TPSS gives Hg$_2$PBr in R3m ((0001) plane strained biaxially by +3%) a mean density of states in a window of roughly ±0.2 eV centred on E$_F$ of 0.095 states/eV per atom.
Experiment gives unstrained InN (P63mc) a volume of 15.39 Å³/atom (diffraction). GGA-PBEsol predicts that wurtzite InN in P63mc (-1.2% biaxial strain in the (0001) plane) has a volume per atom of 15.2 Å³/atom.
GGA-PBE predicts that Ga$_3$As$_2$Sb in I$\bar{4}$m2 has a length of lattice vector a of 4.182 Å, a unit-cell edge length c of 17.67 Å, a ρ of 5.166 g/cm3 and an average nearest-neighbor distance of 2.538 Å.
HSE predicts that MnSe (manganese monoselenide) in I$\bar{4}$m2 ((110) plane strained biaxially by -1%) has a largest on-site spin moment of 4.322 Bohr magnetons.
HSEsol gives MoSSe in P-6m2 (-1.5% uniaxial strain along [11-20]) a calculated direct band gap of 1.510 eV.
GGA-PBE gives Ti2Mo2CN3 in P3m1 (-0.5% uniaxial strain along [0001]) (remark: doubtful) a mean density of states in a window of roughly ±0.2 eV centred on E$_F$ of 0.544 states/eV per atom, a spin polarization near E$_F$ of -20.47 % and a largest on-site spin moment of 0.337 Bohr magnetons.
GGA-PBE predicts that a 2D slab of Bi$_2$Sb$_2$STe$_5$ has an average two-dimensional elastic modulus E$_{2D}$ of 51.59 N/m.
GGA-PBEsol gives TaNbP$_2$ in Pmm2 (remark: doubtful) an average band velocity magnitude at E$_F$ of 3.520 10⁵ m/s.
GGA-PBE gives La$_2$YTiO$_6$ in P4/mmm (8 GPa) (remark: doubtful) a mean density of states in a window of roughly ±0.2 eV centred on E$_F$ of 0.431 states/eV per atom.
GGA-PBE predicts that MnNiAs$_2$ in P$\bar{3}$m1 ((0001) plane strained biaxially by -3.6%, remaining dimensions unchanged) (remark: not the ground state) has a net magnetization of 0.49 μ_B/atom.
r²SCAN predicts that SnZn$_2$O$_3$ in P3m1 has an E$_f$ of -1.35 eV/atom.
LDA predicts that SnGeO4 in P-3m1 (-2% biaxial strain in the (0001) plane) has a strain energy of 12.97 meV atom⁻¹ and a direction-averaged in-plane stress σ$_{ip}$ (positive for tension) of -8.888 GPa.
As measured, RuAs2 (Pnnm) has a band gap of 0.69 eV (powder, temperature-dependent resistivity). HSE06@PBE predicts that marcasite-type ruthenium diarsenide in Pnnm has a calculated E$_g$ of 0.93 eV.
GGA-PBE predicts that Fe4Co in Fmmm has a net magnetization of 2.29 μ_B/atom.
SevenNet-0 (machine-learned potential) gives MnFePtNi$_9$ in P4mm a volume per atom of 11.4 Å³/atom.
GGA-PBE gives TiSiC$_2$ in P3m1 ((0001) plane strained biaxially by +2.4%) a strain energy of 15.21 meV atom⁻¹ and a direction-averaged in-plane stress σ$_{ip}$ (positive for tension) of 8.312 GPa.
LDA predicts that Mg$_2$PbZnTe$_4$ in R3m has a calculated E$_g$ of 1.12 eV.
GGA-PBE gives In$_2$AlSbAs$_2$ in I$\bar{4}$m2 ((001) plane strained biaxially by -2%) a strain component in the direction normal to (001) of 2.088 %.
PBE+U gives Na$_2$Ti$_8$CrO$_{19}$ in C2/m a volume per atom of 11.9 Å³/atom.
PBE+U predicts that Ca$_5$Co$_3$Ge$_4$O$_{16}$ in P$\bar{1}$ has an E$_f$ of -2.52 eV/atom.
GGA-PBEsol predicts that Al$_2$PSb in P4/mmm (6 GPa) has a dilatation ΔV/V of -6.233 %.
LDA predicts that ilmenite-type magnesium metastannate has a volume per atom of 11.0 Å³/atom.
GGA-PBEsol gives PtPd$_7$Si$_4$ in Pmm2 a volume per atom of 14.0 Å³/atom.
r²SCAN predicts that InGa$_5$P$_6$ in Cm has a calculated E$_g$ of 1.45 eV.